DFT results

When TaCo (Pmma, orthorhombic) is calculated with DFT-r2SCAN, the density of states within about 0.4 eV of the Fermi energy is 0.995 states/eV per atom. We ran DFT-PBEsol on Mn2Ga5 (P4/mbm, tetragonal) (biaxial ε∥ = +1.2%, (110) plane) and found that its density of states within about 0.4 eV of the Fermi energy is 0.461 states/eV per atom, its degree of spin polarisation around EF is -19.88 %, its maximum local spin moment is 2.220 μB and its ⟨σ∥⟩ (tension positive) is 3.084 GPa. Measurements on unstrained Mn2Ga5 (P4/mbm) find an ordered moment of 1.777 μB (for Mn, neutron diffraction). When TiNbMoCu (Pmmm, orthorhombic) (biaxial ε∥ = +0.5%, (001) plane) is calculated with vdW-DF2, the density of states within about 0.4 eV of the Fermi energy is 0.969 states/eV per atom, the energy relative to the unstrained structure is 0.454 meV per atom and the ⟨σ∥⟩ (tension positive) is 0.990 GPa. When Ge4Si5C3 (P3m1) (+1.6% biaxial strain in the (0001) plane, other dimensions held) is calculated with GFN1-xTB (tight binding), the density of states within about 0.4 eV of the Fermi energy is 0.133 states/eV per atom, the energy relative to the unstrained structure is 5.802 meV per atom and the ⟨σ∥⟩ (tension positive) is 3.281 GPa. When Nb11Ta (Cmmm, orthorhombic) is calculated with DFT-r2SCAN, the density of states within about 0.4 eV of the Fermi energy is 1.377 states/eV per atom, the polycrystalline shear modulus in the Voigt-Reuss-Hill approximation is 30.81 GPa, the Young's modulus (Voigt–Reuss–Hill average) is 87.38 GPa, the polycrystalline Poisson's ratio ν (Hill average) is 0.418, the longitudinal sound velocity vl (polycrystalline) is 4.866 km s⁻¹ and the transverse acoustic velocity vT in polycrystalline form is 1.827 km s⁻¹. We ran DFT-PBEsol on La4Y2Ge3Se3 (C2/m, monoclinic) and found that its density of states within about 0.4 eV of the Fermi energy is 0.403 states/eV per atom. When Ta12RhAuSb2 (Pmm2, orthorhombic) (biaxial ε∥ = +1.6%, (001) plane) is calculated with DFT-HSE06, the density of states within about 0.4 eV of the Fermi energy is 0.588 states/eV per atom, the energy relative to the unstrained structure is 12.89 meV per atom and the ⟨σ∥⟩ (tension positive) is 6.979 GPa. When WTe3Se8 (R-3m, rhombohedral) is calculated with DFT (LDA) (remark: doubtful: the average over energy may be far from the value at the Fermi level itself, and can even change the other way), the density of states within about 0.4 eV of the Fermi energy is 0.361 states/eV per atom. When U3Si (I4/mcm) is calculated with DFT (LDA), the density of states within about 0.4 eV of the Fermi energy is 2.287 states/eV per atom. We ran DFT-PBEsol on Pd9NiAg2 (P4/mmm, tetragonal) (biaxial ε∥ = -3%, (001) plane) and found that its density of states within about 0.4 eV of the Fermi energy is 1.262 states/eV per atom, its degree of spin polarisation around EF is -18.61 %, its energy relative to the unstrained structure is 16.01 meV per atom and its ⟨σ∥⟩ (tension positive) is -6.342 GPa. When Ba2SrCu3In9 (Fmm2) is calculated with r2SCAN+D3(BJ), the density of states within about 0.4 eV of the Fermi energy is 0.402 states/eV per atom. When LaY5Sb6 (C2/m) (+1.5% shear strain between [100] and [010]) is calculated with DFT-r2SCAN, the density of states within about 0.4 eV of the Fermi energy is 0.123 states/eV per atom, the energy relative to the unstrained structure is 0.828 meV per atom and the shear stress τ is 0.576 GPa.